With PBEsol, we obtain for monoclinic SrCa5Sb3At3 [Cm, monoclinic] (P = 6 GPa) a calculated smallest direct gap of 1.087 eV.
Calculations on Mg3STe2 [P-3m1] (-1% biaxial strain in the (10-10) plane) with DD-r2SCANH yield a calculated smallest direct gap of 2.586 eV.
With mBJ, we obtain for orthorhombic AlTaO4 [Cmmm, orthorhombic] a calculated smallest direct gap of 3.319 eV.
Calculations on CsTlCu2Br3Cl [P1] with r2SCAN+D4 yield a calculated smallest direct gap of 2.935 eV.
Calculations on rhombohedral ordered Cd0.25Zn0.75O [R-3m, rhombohedral] (same cell size and shape as MgZn3O4) with HLE16 yield a calculated smallest direct gap of 2.280 eV. Measurements on Cd0.25Zn0.75O (alloy, P63mc) find a band gap of 2.46 eV (film, near-band-edge luminescence).
With DD-RSH-CAM, we obtain for tetragonal AlN [P4_2/mnm, tetragonal] (P = 12 GPa) a calculated smallest direct gap of 6.485 eV. As measured, AlN (F-43m) has a smallest direct gap of 5.93 eV (film, spectroscopic ellipsometry).
With r2SCANh, we obtain for Cs4Sn3PbSb4 [P3m1] (-2.4% biaxial strain in the (10-10) plane, other dimensions held) a calculated smallest direct gap of 0.634 eV.
With AM05, we obtain for tetragonal ordered Cs1.5K0.5Se [P-4m2, tetragonal] a calculated smallest direct gap of 1.927 eV.
Calculations on monoclinic Zn3BiI3 [Pm, monoclinic] with DD-r2SCANH yield a calculated smallest direct gap of 1.523 eV.
Calculations on trigonal ordered Ga0.25Al0.75N [P3m1, trigonal] (uniaxial strain ∥ [0001]: -1.2%) with HSE06 yield a calculated smallest direct gap of 4.846 eV. As measured, Ga0.25Al0.75N (alloy, wurtzite, P63mc) has a band gap of 5.25 eV (film, 300 K, deep-UV photoluminescence).
Calculations on LiNbO3-type LiTaO3 (P = 10 GPa) with TPSS yield a calculated smallest direct gap of 4.231 eV. Experiment gives LiTaO3 (R3c) at ambient pressure a smallest direct gap of 4.9 eV (298 K).
Calculations on rhombohedral Pb3CdS2Se2 [R3m, rhombohedral] (uniaxial strain ∥ [11-20]: -3%) with MS2 yield a calculated smallest direct gap of 0.939 eV.
Calculations on In3NO3 [R-3m] with HSE06 yield a calculated smallest direct gap of 1.360 eV.
With HSE06, we obtain for rhombohedral KGeH3 [R3m, rhombohedral] a calculated smallest direct gap of 2.945 eV and a direction-averaged hole mass m_h (harmonic mean) of 0.535 m₀.
Calculations on trigonal ordered Si0.5Ge0.25Sn0.25 [P3m1, trigonal] with HSE06 (remark: doubtful) yield a calculated smallest direct gap of 0.307 eV.
With r2SCAN, we obtain for SrBi2O4 [C2/m] (on the lattice of CaBi2O4) a calculated smallest direct gap of 2.429 eV.
With evGW0@r2SCAN, we obtain for orthorhombic Na4AgI5 [Immm, orthorhombic] a calculated smallest direct gap of 4.566 eV.
Calculations on trigonal TeBiI [P3m1, trigonal] with HSE06+D3(BJ) yield a calculated smallest direct gap of 1.744 eV. As measured, TeBiI (P-3m1) has a band gap of 0.38 eV.
With r2SCAN, we obtain for CaSnTe2 [P4/mmm] (-1.5% biaxial strain in the (001) plane) a calculated smallest direct gap of 0.304 eV.
Calculations on PbZnSSe [P3m1] with HSE06 yield a calculated smallest direct gap of 2.025 eV.
Calculations on cubic ordered Mg0.25Zn0.75S [P-43m, cubic] (same cell size and shape as Zn3CdS4) with mTASK yield a calculated smallest direct gap of 4.285 eV. In experiments on Mg0.25Zn0.75S (alloy, P63mc), the band gap is 3.95 eV (film, 300 K, optical transmission).
With r2SCAN, we obtain for hexagonal CsMgI3 [P6_3/mmc, hexagonal] a calculated smallest direct gap of 3.824 eV. Experiment gives CsMgI3 (P63/mmc) a band gap of 4.8 eV (CsNiCl3 type, approximate value).
Calculations on rhombohedral ordered Mg0.5Zn0.5O [R3m, rhombohedral] (+2.4% biaxial strain parallel to (10-10)) with GW (G0W0@r2SCAN) yield a calculated smallest direct gap of 3.497 eV. When Mg0.5Zn0.5O (alloy, P63mc) is measured, the band gap is 4.5 eV (film).
With evGW0@r2SCAN, we obtain for Li2Ba2ZrS5 [C2/m] a calculated smallest direct gap of 2.835 eV.
With PBEsol+D3, we obtain for 3R-GaSe (uniaxial strain ∥ [1-100]: +0.8%) a calculated smallest direct gap of 0.857 eV. As measured, unstrained GaSe (R3m) has a band gap of 2.0 eV.
With evGW@r2SCAN, we obtain for tetragonal SrC2 [P4_2/mnm, tetragonal] a calculated smallest direct gap of 5.549 eV.
With GW (G0W0@HSE06), we obtain for orthorhombic SeO2 [Aea2, orthorhombic] a calculated smallest direct gap of 4.664 eV.
With r2SCAN+rVV10, we obtain for rhombohedral ordered Mg0.25Zn0.75S0.5Se0.5 [R3m, rhombohedral] a calculated smallest direct gap of 2.054 eV.
With HSE06, we obtain for monoclinic Sr4GeTeI2 [P2/m, monoclinic] a calculated smallest direct gap of 0.689 eV.
With MS1, we obtain for tetragonal ordered In0.5Sc0.5N [I-42d, tetragonal] a calculated smallest direct gap of 2.493 eV.
Calculations on tetragonal RbNa2CuO2 [I4mm, tetragonal] with LDA yield a calculated smallest direct gap of 1.861 eV.
Calculations on trigonal MgSn2S3 [P-3m1, trigonal] with r2SCAN (remark: doubtful: the gap is so narrow that the bands may be crossed or inverted) yield a calculated smallest direct gap of 0.439 eV.